First-principles data

We ran AM05 on Ta4FeCo (I422) and found that its volume per atom is 15.1 A^3/atom.
We ran rMS-RPBEl on NbPt2 (Immm) and found that its volume per atom is 15.6 A^3/atom. In experiments on it, the volume is 15.60 Å³/atom (diffraction).
When Lu3C2 (P-3m1) is calculated with r2SCAN, the volume per atom is 19.0 A^3/atom.
When GeHfO3 (R3m) is calculated with PET-OMAD-S (machine-learned potential), the volume per atom is 13.8 A^3/atom.
We ran PBEsol on Zr4Nb4AlGa3 (Amm2) and found that its volume per atom is 18.5 A^3/atom.
When SbCrO3 (R3c) is calculated with SOGGA11, the volume per atom is 12.5 A^3/atom.
We ran r2SCAN+D3(BJ) on zinc germanium nitride (ZnGeN2) (R3m) and found that its volume per atom is 11.5 A^3/atom. As measured, ZnGeN2 (Pna21) has a volume of 11.40 Å³/atom (diffraction).
We ran PET-OMat-S (machine-learned potential) on RbFe2As2 (I4/mmm) (remark: doubtful: it relaxed to a cell whose proportions differ from the given one's by over 8%) and found that its volume per atom is 21.1 A^3/atom.
When InGa3As4 (Pmm2) (+1% biaxial strain in the (010) plane) is calculated with PBEsol, the volume per atom is 24.3 A^3/atom.
When YGaV2O8 (I-4) is calculated with SevenNet-0 (machine-learned potential), the volume per atom is 11.3 A^3/atom.
We ran GAM on In3Al3P2Sb4 (P3m1) and found that its volume per atom is 30.5 A^3/atom.
We ran MS2 on InSnBi (F-43m) and found that its volume per atom is 32.3 A^3/atom.
We ran PET-OMAD-S (machine-learned potential) on ScAlN2 (R-3m) (at 7.5 GPa) and found that its volume per atom is 9.4 A^3/atom.
When gold(I) nitride (Au3N) (Pm-3m) is calculated with HSE06, the volume per atom is 19.6 A^3/atom.
We ran r2SCAN on Sn5S4Se (R-3m) and found that its volume per atom is 25.0 A^3/atom.
When In2Ga2P3As (P3m1) is calculated with HSE03, the volume per atom is 23.7 A^3/atom.